crystal & symmetry & case & theory & remark & result & lab value \\
\hline
Mn2Ir4HgGe & R-3m & - & SevenNet-l3i5 (machine-learned potential) & - & volume 14.8 Å³ per atom & - \\
BiCr$_2$SbO$_6$ & R3 & - & r²SCAN & - & total magnetic moment per atom 0.60 Bohr magnetons per atom & - \\
ordered Hg$_{0.25}$Zn$_{0.75}$S$_{0.5}$Se$_{0.5}$ & P3m1 & - & PBE & - & CBM effective mass 0.08 m_0 & - \\
K2TaNbO6 & P4/mmm & - & PBEsol & - & energy difference ΔE with respect to the Amm2 phase 0.93 meV/atom & - \\
Li$_2$TaSbO$_6$ & R$\bar{3}$ & - & PBEsol & - & density ρ 6.505 g/cm³; mean nearest-neighbour (NN) spacing 1.968 Å; a-axis length 5.172 Å; unit cell dimension c 13.64 Å; mean bond length between the Sb site and its 6 nearest neighbours 1.987 Å & - \\
Pd3Au & Pm-3m & on the lattice of Cu3Au & revPBE & - & mean Fermi velocity ⟨v$_F$⟩ 3.496 10⁵ m/s & - \\
HfO2 & P42/nmc & +3% uniaxial strain along [100], other dimensions held & PBE & without LO-TO splitting & ω$_{max}$(Γ) 621 1/cm & unstrained HfO2 (P21/c): highest zone-centre phonon 773 cm⁻¹ (Raman scattering) \\
ScNbSb$_2$Cl$_2$ & P$\bar{6}$m2 & - & LDA & - & average DOS within approximately ±0.2 eV of the Fermi level 0.769 states/eV per atom & - \\
WC-type NbN & P-6m2 & -1% uniaxial strain along [0001] & WC & - & volume 10.7 Å³ per atom & unstrained NbN (P-6m2): volume 10.44 Å³/atom (diffraction) \\
Ga$_3$Al$_3$As$_5$Sb & P3m1 & -2% equibiaxial strain in (0001) & PBEsol & - & lattice strain Δd/d$_0$ of the (0001) planes 1.068 % & - \\
NbPt3S4Se4 & P2/m & - & PBE & - & average DOS within approximately ±0.4 eV of the Fermi level 0.328 states/eV per atom & - \\
Hf4Al2CN & P-3m1 & - & PET-OMat-S (machine-learned potential) & - & elastic stiffness constant C$_{44}$ 99.62 GPa & - \\